tetragonal PdIn₂ [I4/mcm] was studied in rSCAN, where its volume equals 20.6 Å³ per atom.

Within vdW-DF2, rhombohedral Nb₂V₃Ni [R3̄m] is found to have a theoretical band gap of 0.00 eV.

Hg4S3Se [Cm] was studied in DFT (r2SCAN), where its formation energy equals -0.23 eV per atom.

Within DFT (r2SCAN), rhombohedral Al₄C₃ ([112̄0] axis strained uniaxially by +1%) is found to have an energy relative to the unstrained cell of 1.041 meV/atom and a uniaxial stress, positive in tension of 2.955 GPa.

Within WC, SrCa5O6 [C2/m] (-1.5% biaxial strain in the (001) plane) is found to have a theoretical band gap of 3.43 eV.

BNbO4 [F-43m] was studied in DFT-LDA (remark: doubtful: it includes the strain energy of another functional's geometry), where its formation energy equals -2.69 eV per atom.

Within hybrid DFT (HSE06), tetragonal RuRh₄Ga₅ [P4/mmm] is found to have a formation energy of -0.87 eV per atom.

Within DFT (r2SCAN), trigonal In₂AlNSb₂ [P3m1] (remark: doubtful) is found to have a phonon-limited resistivity at 300 K of 104.9 μΩ cm.

cubic LiCu₃ [Pm3̄m] (+3.6% shear, axes [110] and [001]) was studied in LAK, where its energy relative to the unstrained cell equals 2.529 meV/atom and its shear stress equals 1.990 GPa.

orthorhombic MgMnPt₂ [Pmmm] (under an applied pressure of 3 GPa) was studied in HSE12, where its volume equals 15.1 Å³ per atom.

monoclinic Sr₆AsN [C2/m] ([100] axis strained uniaxially by -1%) was studied in r2SCAN+D3(BJ)-ATM, where its theoretical band gap equals 0.00 eV.

Within rev-vdW-DF2, berndtite (SnS₂) [P3̄m1] ([11̄00] axis strained uniaxially by -1%) (remark: without LO-TO splitting) is found to have a highest zone-center phonon of 330 cm⁻¹. Experimentally, unstrained SnS2 (P-3m1) has a highest zone-centre phonon of 339 cm⁻¹ (single crystal, room-temperature far-infrared reflectivity).

Within DFT (PBEsol), Cu4Si [I4/m] is found to have a volume of 11.5 Å³ per atom.

β-Al2TiO5 [Cmcm] (+2.4% uniaxial strain along [010]) was studied in B1WC, where its theoretical band gap equals 4.55 eV.

tetragonal Lu₂Zr₂Ag [I4/mmm] (keeping the Sc₂Zr₂Ag lattice) was studied in HSE03, where its density of states within about 0.2 eV of the Fermi level equals 1.044 states/eV per atom.

tetragonal HfNiSi [P4/nmm] was studied in N12, where its bulk modulus equals 188 GPa.

Within hybrid DFT (HSE06), trigonal Ga₂PAs [P3m1] (+1.12% shear, axes [112̄0] and [11̄00]) is found to have a theoretical band gap of 1.54 eV. In experiments on unstrained Ga2PAs (alloy, F-43m), the band gap is 2.0 eV (300 K).

InScMo2O8 [P-3m1] was studied in DFT (PBEsol) (remark: without LO-TO splitting), where its highest zone-center phonon equals 966 cm⁻¹.

Within TM, tetragonal Mg₃Ti₂Ru [P4/mmm] is found to have a density of states within about 0.2 eV of the Fermi level of 1.020 states/eV per atom.

trigonal Ta₄NbMoC₃ [P3m1] was studied in HISS (remark: doubtful: the k-mesh, or the interpolation on it, may be too coarse), where its density of states within about 0.2 eV of the Fermi level equals 0.244 states/eV per atom.

Within DFT (PBEsol), SrPt2GaAl [I-4m2] (remark: without LO-TO splitting) is found to have a highest zone-center phonon of 279 cm⁻¹.

Within DFT (PBEsol), monoclinic In₃Ga₃Sb₂P₄ [Cm] (+1.6% (001) biaxial strain, out-of-plane dimension fixed) (remark: without LO-TO splitting) is found to have a highest zone-center phonon of 326 cm⁻¹.

Within PET-OMAD-S (machine-learned potential), monoclinic ZrO2 [P21/c] is found to have a volume of 11.6 Å³ per atom. In experiments on it, the volume is 11.73 Å³/atom (298 K, diffraction).

Within DFT (r2SCAN), tetragonal Ti₂PdFeZn₂In₂ [P4̄m2] (remark: doubtful) is found to have a volume of 16.0 Å³ per atom.

Within DFT (PBEsol), triclinic Mg₄Si₃GeN₈ [P1] (uniaxially strained by +2.4% along [010], zero transverse strain) is found to have a static dielectric constant of 9.2.

δ′-Ti₂N was studied in GFN1-xTB (tight binding) (remark: without LO-TO splitting), where its highest zone-center phonon equals 326 cm⁻¹.

Nb2CrCu [Fm-3m] was studied in DFT (PBEsol), where its Poisson's ratio (Hill average) equals 0.409, its longitudinal speed of sound in a polycrystal equals 5.462 km/s, its transverse speed of sound in a polycrystal equals 2.141 km/s and its elastic Debye temperature equals 295.7 K.

Within WC, YVO4 [I41/amd] (remark: doubtful: it includes the strain energy of another functional's geometry) is found to have a formation energy of -3.26 eV per atom.

Within hybrid DFT (HSE06), MnIn4 [Im-3m] is found to have a formation energy of 0.07 eV per atom.

Within hybrid DFT (HSE06), tetragonal Hf₂SiAs₃ [P4̄m2] (remark: doubtful: it includes the strain energy of another functional's geometry) is found to have a formation energy of -0.83 eV per atom.

Within DFT (r2SCAN), hexagonal Sr₂Al₃Ge [P6̄m2] is found to have a theoretical band gap of 0.00 eV.

tetragonal Cu₂AgZn [P4/mmm] was studied in DFT-LDA, where its formation energy equals -0.01 eV per atom.